DFT results

According to SevenNet-0 (machine-learned potential), tetragonal AgAl4Si (I4_1/amd) has a lowest zone-center optical phonon frequency (negative if imaginary) of 42.46 1/cm.

At the HSE06 level, trigonal SrMoF6 (P312) (biaxially strained by +1.6% in the (11-20) plane) (remark: doubtful: the cells may differ in a second way, such as a distortion that only some of them made, so their differences needn't come from the stated change; without LO-TO splitting) shows a highest Γ-point phonon frequency of 620 1/cm.

According to PBEsol, Cd2Be2S3Se (R3m) has an atomic volume of 20 Å^3/atom.

At the PBEsol level, monoclinic NaTlCdTe2 (C2/m) shows a polycrystalline shear wave velocity of 1.270 km/s and a Debye temperature from elastic wave velocities of 132.9 K.

At the GFN1-xTB (tight binding) level, GeSi3 (Pmma) shows a theoretical band gap of 0.4 eV.

According to PET-OMAD-S (machine-learned potential), Ta4NbW5 (P4/mmm) has a lowest zone-center optical phonon frequency (negative if imaginary) of 38.94 1/cm.

At the HSE06 level, Mg2AgGaTe4 (I-42m) (+3% uniaxial strain along [001]) shows a lowest zone-center optical phonon frequency (negative if imaginary) of 42.71 1/cm.

According to r²SCAN, hexagonal La2Pd2SnAs (P-6m2) has a c-axis resistivity–mean free path product of 36.50 10⁻¹⁶ Ω m².

At the mBJ level, trigonal SrFe2O6 (P-31m) (remark: not the ground state; doubtful) shows a CBM effective mass of 2.68 m0.

According to MACE-MPA-0 (machine-learned potential), monoclinic SrNi3ZnAl (P2/m) has an atomic volume of 16 Å^3/atom.

At the PET-OMat-S (machine-learned potential) level, tetragonal TiZrGe (P4/nmm) shows an elastic stiffness coefficient c11 of 122.1 GPa, an elastic stiffness coefficient c12 of 143.5 GPa, an elastic stiffness coefficient c13 of 59.00 GPa, an elastic stiffness coefficient c33 of 253.2 GPa and an elastic stiffness coefficient c44 of 48.04 GPa.

At the PBEsol level, monoclinic Pt3CdAg (P2/m) shows a longitudinal sound velocity v_l (polycrystalline) of 4.125 km/s, a polycrystalline shear wave velocity of 1.914 km/s and a Debye temperature from elastic wave velocities of 255.6 K.

According to HSE06, tetragonal CuHg2ScSe4 (I-4) has a formation energy from the elements of -0.7 eV/atom.

According to HSE06, LaCoAs (I41md) (on the lattice of LaRhAs) has a magnetization M of 0.3 μ_B/atom.

According to r²SCAN, rhombohedral Ti3MoC3N (R3m) has an atomic volume of 10 Å^3/atom.

At the PBEsol level, tetragonal ZrPd2 (I4/mmm) (remark: without LO-TO splitting) shows a highest Γ-point phonon frequency of 182 1/cm.

At the r²SCAN level, rhombohedral CaLa2SnO6 (R3) shows a density of 6.086 g/cc, an average distance from each atom to its closest neighbor of 2.151 Å, a lattice parameter a of 5.910 Å, a unit-cell parameter c of 14.41 Å and an average Ca-site bond length (6 nearest neighbors) of 2.295 Å.

According to RS-DDH, Rb2PdOSe (Imm2) (+5.4% shear strain between [010] and [001]) has a theoretical band gap of 2.6 eV.

At the PBEsol level, rhombohedral BaCuZn2 (R-3m) shows a formation energy from the elements of -0.1 eV/atom.

At the r2SCAN+rVV10 level, rhombohedral LaPtNiSi (R3m) (in the unit cell of LaPtNiAl) shows an average DOS within approximately ±0.2 eV of the Fermi level of 0.446 states/eV per atom and an avg. Fermi velocity v_F of 6.058 10⁵ m/s.

At the PBEsol level, MnP-type VS (biaxially strained by -0.5% in the (001) plane) shows a lattice parameter a of 5.741 Å, a lattice constant b of 3.134 Å, a unit-cell parameter c of 5.742 Å, a density of 5.336 g/cc, an average distance from each atom to its closest neighbor of 2.301 Å and a shortest S–X distance (X in the first shell) of 2.301 Å. In the lab, VS (Pnma) shows a = 5.854, b = 3.31, c = 5.825 Å (diffraction, on the paper's own axes). In the lab, unstrained VS (phase not stated) shows a density of 4.89 g/cm³.

At the r²SCAN level, tetragonal Hf4PtPd (P4/mmm) (-2.4% [001] uniaxial strain) shows a theoretical band gap of 0.0 eV.

According to PET-OMat-S (machine-learned potential), SnGe5C2 (Cmm2) has a lowest zone-center optical phonon frequency (negative if imaginary) of 78.71 1/cm.

According to r²SCAN, rhombohedral Ni3Zn3Ge (R-3m) has a formation energy from the elements of -0.2 eV/atom.

According to GFN1-xTB (tight binding), tetragonal AlB4N5 (I-4m2) (+2% [110] uniaxial strain) has a strain energy of 3.940 meV per atom and an applied uniaxial stress (σ > 0 for tension) of 9.209 GPa.

At the PBEsol level, tetragonal Ba3Ti2S6 (I4/mmm) shows an atomic volume of 25 Å^3/atom.

At the PBEsol level, rhombohedral ScInGa2N4 (R-3m) (biaxially strained by -2.4% in the (0001) plane) shows a lattice parameter a of 3.046 Å, a unit-cell parameter c of 30.57 Å, a density of 7.204 g/cc, an average distance from each atom to its closest neighbor of 2.146 Å, a shortest Sc–X distance (X in the first shell) of 2.181 Å and a maximum first-shell bond length around scandium of 2.181 Å.

According to PBEsol, tetragonal SrWS4 (I4_1/a) (in the unit cell of CaWS4) has a theoretical E_g (direct) of 0.989 eV.

At the MEAM (force field) level, Co7Al (Fm-3m) (remark: without LO-TO splitting) shows a highest Γ-point phonon frequency of 312 1/cm.

At the PBEsol level, CrPb2 (P6422) shows an atomic volume of 25 Å^3/atom.

At the HSE06 level, orthorhombic Mn2B2Si (Cmmm) (biaxially strained by -0.8% in the (001) plane) shows an atomic volume of 8 Å^3/atom.

At the LDA level, rhombohedral CuAl4InO8 (R3m) shows a formation energy from the elements of -2.6 eV/atom.